DFT results

formula & space group & case & functional & E$_{vac}$ − E$_{F}$ [eV] & expt. \\
\hline
Sc4C5 & Pbam & (010) surface, ending in C over Sc, C and C & r2SCAN meta-GGA & 3.78 & - \\
aluminum zirconium nitride AlZr$_{4}$N$_{3}$ & P6$_{3}$/mmc, no. 194 & (0001) surface, Zr-terminated, with N, Zr and N beneath & r2SCAN meta-GGA & 4.48 & - \\
copper tin antimonide CuSn$_{2}$Sb$_{3}$ & Cc, no. 9 & (001) surface, Cu-terminated, with 2 Sn beneath & r2SCAN+rVV10 & 4.77 & - \\
PdGa & P213 & (100) surface, ending in PdGa over PdGa & r2SCAN meta-GGA & 4.46 & - \\
intermetallic ScZr$_{2}$Cu$_{3}$Al$_{3}$ & Amm2, no. 38 & (131) surface, terminated by 2 Cu, with ScZr beneath & r2SCAN meta-GGA & 3.95 & - \\
Mg5In3 & Fmmm & (001) surface, ending in 2 Mg over In & r2SCAN meta-GGA & 3.55 & - \\
half-Heusler MgPtSb & - & (100) surface, Pt-terminated, with MgSb beneath & r2SCAN meta-GGA & 4.60 & - \\
LaRhAsN & P4/nmm & (102) surface, ending in half a plane of N over Rh & r2SCAN meta-GGA & 3.79 & - \\
BaPt2InSn & P21/m & (001) surface, ending in Ba over Pt & r2SCAN meta-GGA & 1.73 & - \\
Ta$_{4}$C$_{3}$N & Pm-3m, no. 221 & (100) surface, Ta$_{2}$CN-terminated, with Ta$_{2}$C$_{2}$ beneath & r2SCAN meta-GGA & 3.49 & - \\
L21 ScCu$_{2}$Al & - & (100) surface, terminated by 2 Cu, with ScAl beneath & r2SCAN meta-GGA & 4.37 & - \\
Mn5Si3-type Y$_{5}$Si$_{3}$ & - & (10-11) surface, Si-terminated, with Y beneath & r2SCAN meta-GGA & 3.09 & Y5Si3 (P63/mcm): work function = 3.5 eV \\
intermetallic ZrIr & Cmcm, no. 63 & (010) surface, Zr-terminated, with Ir beneath & r2SCAN meta-GGA & 3.84 & - \\
Er2NiAs2 & P63/mmc & (10-10) surface, ending in As (out of Er2As) over 2 Er (out of Er2As) and Ni2As2 & r2SCAN meta-GGA & 3.90 & - \\
Ba2TmCu3O6 & P4/mmm & (102) surface, ending in half a plane of Tm over O & r2SCAN meta-GGA & 3.66 & - \\
Y2PtSi3 & P6/mmm & (0001) surface, ending in half a plane of Y over PtSi3 & r2SCAN meta-GGA & 2.65 & - \\
neodymium iron silicide NdFeSi & P4/nmm, no. 129 & (001) surface, Nd-terminated, with Si beneath & r2SCAN meta-GGA & 2.29 & - \\
intermetallic LaCu$_{13}$ & Fm-3c, no. 226 & (111) surface, terminated by a half layer of La, with 3 Cu beneath & r2SCAN meta-GGA & 3.77 & - \\
Ti$_{4}$SiN$_{3}$ & P6$_{3}$/mmc, no. 194 & (10-11) surface, Ti-terminated, with N (out of TiN), Si (out of TiSi), Ti (out of TiSi), Ti, Ti, N, N, TiN, TiSi, N, Ti (out of TiSi) and Ti beneath & r2SCAN meta-GGA & 3.23 & - \\
CaRu$_{2}$GeC & Cmcm, no. 63 & (001) surface, Ru-terminated, with C beneath & r2SCAN meta-GGA & 4.64 & - \\
vanadium germanide V$_{5}$Ge$_{3}$ & I4/mcm, no. 140 & (110) surface, terminated by a half layer of Ge, with 2 V beneath & r2SCAN meta-GGA & 4.75 & - \\
MnNb3Se6 & P6322 & (10-10) surface, ending in MnNb2Se4 over MnNb2Se4 & r2SCAN meta-GGA & 5.01 & - \\
HoNi2B2C & I4/mmm & (101) surface, ending in half a plane of Ho over Ni & r2SCAN meta-GGA & 2.64 & - \\
strontium lanthanum chromium oxide SrLa$_{3}$Cr$_{4}$O$_{12}$ & Cm, no. 8 & (110) surface, terminated by 2 O, with O, SrLaCr$_{2}$, O, 2 O, 2 O and O beneath & r2SCAN meta-GGA & 4.79 & - \\
Pr3TiSb5 & P63/mcm & (10-11) surface, ending in half a plane of PrSb over Sb & r2SCAN+rVV10 & 4.08 & - \\
zirconium titanium palladium arsenide Zr$_{2}$TiPd$_{4}$As$_{4}$ & Pm, no. 6 & (100) surface, Ti-terminated, with Pd beneath & r2SCAN meta-GGA & 3.40 & - \\
DySe & Fm-3m & (111) surface, ending in Dy over Se & r2SCAN meta-GGA & 3.79 & - \\
intermetallic HoAgSn & P6$_{3}$mc, no. 186 & (10-12) surface, terminated by a half layer of Ag, with Sn and 2 Ho beneath & r2SCAN meta-GGA & 3.70 & - \\
intermetallic MnIr$_{8}$ & I4/mmm, no. 139 & (100) surface, terminated by a half layer of MnIr$_{2}$, with 3 Ir beneath & r2SCAN meta-GGA & 4.84 & - \\
Sc2SeS & R3m & (01-12) surface, ending in Sc over S, Sc and Se & r2SCAN meta-GGA & 3.14 & - \\
6H-barium ruthenate & - & (0001) surface, terminated by a half layer of Ru, with 3 O beneath & r2SCAN meta-GGA & 4.02 & - \\
half-Heusler MnNiSb & F-43m & (100) surface, ending in half a plane of Ni over MnSb & r2SCAN meta-GGA & 4.08 & - \\